First-principles data

| Compound | Space group | Case | Theory | Remark | Result | measured |
|---|---|---|---|---|---|---|
| NiAs-type scandium monotelluride | - | - | DFT-PBEsol | - | Debye temperature derived from elastic moduli 288.7 K | - |
| Ca4CdCuO6 | C2/m | - | DFT-HSE06 | doubtful | average electron effective mass 0.75 m₀ | - |
| VReS3Se | P3m1, No. 156 | on the lattice of WReS3Se | vdW-DF-cx | - | density of states within about 0.2 eV of the Fermi energy 0.925 states/eV per atom; degree of spin polarisation around EF -5.58 %; max. atomic spin moment ms 0.171 μB | - |
| Ca2NBr | R-3m | - | HSE06@PBE | - | calculated Eg 3.72 eV | - |
| MgZn4SSe4 | R3m, No. 160 | at 3 GPa | DFT-r2SCAN | - | unit-cell parameter a 3.942 Å; unit-cell parameter c 48.55 Å; D_calc 4.831 g cm⁻³; mean nearest-neighbour (NN) spacing 2.395 Å; shortest Zn–X distance (X in the first shell) 2.303 Å; largest Zn–ligand distance in the first coordination shell 2.425 Å | - |
| SnTe (tin monotelluride) | R-3m, No. 166 | +1.5% biaxial strain in the (0001) plane | r2SCAN+rVV10 | - | cell volume per atom 33.9 Å³ per atom | unstrained SnTe (Fm-3m): volume 31.11 Å³/atom (diffraction) |
| ordered Sc0.5Ga0.5N | P2/m, No. 10 | -2.4% biaxial strain in the (100) plane | DFT-r2SCAN | - | softest optical mode frequency at q = 0 (negative if unstable) 82.93 cm-1 | - |
| Na3TeF | Pm-3m | +3.6% uniaxial strain along [111] | SCAN0 | - | calculated Eg 4.19 eV | - |
| ordered GaAs0.2Sb0.8 | Cm, No. 8 | - | r2SCAN+SOC | - | calculated Eg 0.17 eV | GaAs0.2Sb0.8 (alloy, F-43m): band gap 0.68 eV (polycrystal, 300 K, optical) |
| Mg2In3GaO8 | R-3m, No. 166 | - | DFT-PBEsol | - | bulk modulus K 146 GPa | - |
| PtAgBi2 | P-3m1, No. 164 | - | r2SCAN+rVV10 | - | calculated Eg 0.00 eV | - |
| VCoAs | P4/nmm | - | DFT-HSE06 | - | ΔEf -0.14 eV/atom | - |